Simulation summary

crystal & symmetry & case & lab value & method & remark & result \\
\hline
trigonal HgSSeZn & P3m1, trigonal & - & - & MACE-MPA-0 (machine-learned potential) & - & volume 25.3 Å³/atom \\
cubic Cl6Rb2ScTl & Fm-3m, cubic & - & - & PBE & - & volume 34.4 Å³/atom \\
orthorhombic Hf3O8W & Cmmm, orthorhombic & -1.5% biaxial strain parallel to (001) & - & PBE & - & lattice constant a 6.720 Å; lattice constant b 6.801 Å; lattice constant c 6.430 Å; density 9.575 g/cm³; mean distance to the nearest neighbour 2.045 Å; shortest distance from Hf to its first shell of neighbours 2.056 Å \\
rhombohedral Pb2SeTe3Zn2 & R3m, rhombohedral & - & - & PBEsol & doubtful: it includes the strain energy of another functional's geometry & energy of formation -0.27 eV/atom \\
rhombohedral LuO3Y & R32, rhombohedral & - & - & MACE-MPA-0+D3(BJ) (machine-learned potential) & - & elastic constant C44 72.89 GPa; Poisson's ratio (Hill average) 0.298; longitudinal speed of sound in a polycrystal 5.716 km/s; transverse speed of sound in a polycrystal 3.065 km/s; elastic Debye temperature 422.9 K \\
Ni2SeTe & - & sheet & - & RPBE & doubtful & work function 4.89 eV \\
Ta2Nb3C5 & R-3m & - & - & PBE & - & energy of formation -0.63 eV/atom \\
wurtzite CdTe & P6_3mc, hexagonal & - & CdTe (wurtzite, P63mc): band gap 1.53 eV (nanostructure, micro-photoluminescence) & r2SCANh & - & calculated band gap 1.62 eV \\
Sc3Ga2N5 & C2/m & - & - & WC & - & calculated smallest direct gap 1.452 eV \\
trigonal AlAs3GaIn & P3m1, trigonal & - & - & PBEsol & - & volume 24.6 Å³/atom \\
trigonal Cl9K3Sb2 & P321, trigonal & - & - & r²SCAN & - & lattice constant a 7.524 Å; lattice constant c 9.213 Å; density 2.499 g/cm³; mean distance to the nearest neighbour 2.726 Å; shortest distance from K to its first shell of neighbours 3.081 Å; longest distance from K to its first shell of neighbours 3.492 Å \\
tetragonal AuGeSc & P4_2/mmc, tetragonal & - & - & PBE & - & density of states within about 0.4 eV of the Fermi level 0.680 states/eV per atom; energy relative to the F-43m order 316.4 meV/atom \\
monoclinic ordered Ga0.75Al0.25N & Pm, monoclinic & P = 5 GPa & - & PBEsol & - & mean electron mass 0.22 m_e \\
wurtzite AlP & P63mc & - & AlP (F-43m): microindentation hardness 5.5 GPa, Debye temperature 687 K (300 K) & GFN1-xTB (tight binding) & - & elastic constant C44 30.42 GPa; Poisson's ratio (Hill average) 0.271; Vickers hardness (empirical estimate) 5.563 GPa; longitudinal speed of sound in a polycrystal 7.236 km/s; transverse speed of sound in a polycrystal 4.058 km/s; elastic Debye temperature 483.5 K \\
tetragonal BiLiO2 & I4_1/amd, tetragonal & - & - & PBEsol & - & lowest optical phonon at the zone centre (negative if imaginary) -183.7 cm⁻¹ \\
monoclinic Hf3N4O6Zr3 & Cm, monoclinic & strained +1.5% in shear between [001] and [100] & - & PBE & - & calculated band gap 2.76 eV \\
monoclinic O7Sc2Si2 & P2_1/m, monoclinic & lattice fixed to that of Y2Si2O7 & - & r²SCAN & - & calculated smallest direct gap 4.647 eV \\
Zn4S3Se & Pm & - & - & GLLB-SC & - & hole mass (harmonic mean over directions) 0.439 m_e \\
Si5CGe4 & I-4m2 & +2% biaxial strain in the (001) plane, other dimensions held & - & PBE & doubtful & density of states within about 0.2 eV of the Fermi level 0.069 states/eV per atom \\
hexagonal AsMn & P6_3/mmc, hexagonal & - & saturation moment per atom 1.7 μB (NiAs type) & revTPSS & - & net moment 1.36 μB/atom \\
Ge7Sn & P3m1 & - & - & GFN1-xTB (tight binding) & - & volume 25.2 Å³/atom \\
t-HfO2 & - & -1% [001] uniaxial strain & unstrained HfO2 (monoclinic, P21/c): highest zone-centre phonon 774 cm⁻¹ (highest Raman-active mode, Raman spectroscopy) & PBEsol & without LO-TO splitting & top optical phonon 672 cm-1 \\
phenacite-type Ge3N4 & - & -1% biaxial strain parallel to (0001) & unstrained Ge3N4 (rhombohedral, R-3): density 5.25 g/cm³ (pycnometry); unstrained Ge3N4 (β, P63/m): a = 8.028, c = 3.077 Å & PBE & - & lattice constant a 8.076 Å; lattice constant c 3.139 Å; density 5.131 g/cm³; mean distance to the nearest neighbour 1.851 Å; shortest distance from Ge to its first shell of neighbours 1.846 Å; longest distance from Ge to its first shell of neighbours 1.860 Å \\
Dy2Ni2Sn & P4/mbm & - & a = 7.303, c = 3.691 Å (single crystal, single-crystal X-ray diffraction) & PBE & - & lattice constant a 7.362 Å; lattice constant c 3.652 Å \\